First-principles data

1. SrLaIr₄ in F4̄3m: hybrid DFT (HSE06) average volume per atom 18.8 Å³ per atom
2. BaIrF₆ in R3̄m: DFT-LDA average volume per atom 13.6 Å³ per atom [experimental value: BaIrF6 (R-3): volume = 14.38 Å³/atom (293 K, diffraction)]
3. Sr₅Ca₃Ru₂N₈ in P1: Hartree-Fock average volume per atom 18.0 Å³ per atom
4. HfTa₂Pt₂S₁₀ in C2/m, (100)-plane biaxial strain: -1.5%: r²SCAN+D3(BJ) average volume per atom 19.8 Å³ per atom
5. D019 MoRh₃: hybrid DFT (HSE06) average volume per atom 13.7 Å³ per atom [experimental value: volume = 14.02 Å³/atom (diffraction)]
6. Ra₂LuBiO₆ in Fm3̄m: DFT-LDA average volume per atom 15.5 Å³ per atom
7. La₂S₃ in Fddd: DFT (PBEsol) average volume per atom 30.8 Å³ per atom [experimental value: La2S3 (Pnma): volume = 25.78 Å³/atom (diffraction)]
8. IrAgCu₂ in P2/m: BLYP average volume per atom 15.1 Å³ per atom
9. Ba₂Cu₃S₅ in Cmmm: hybrid DFT (HSE06) average volume per atom 24.3 Å³ per atom
10. FePdCu₂ in P4mm: DFT (PBEsol) average volume per atom 12.3 Å³ per atom
11. AuNiSn₄ in P4/mmm: DFT (PBEsol) average volume per atom 22.3 Å³ per atom
12. As₂Se₅ in Fdd2: DFT (PBEsol) average volume per atom 36.7 Å³ per atom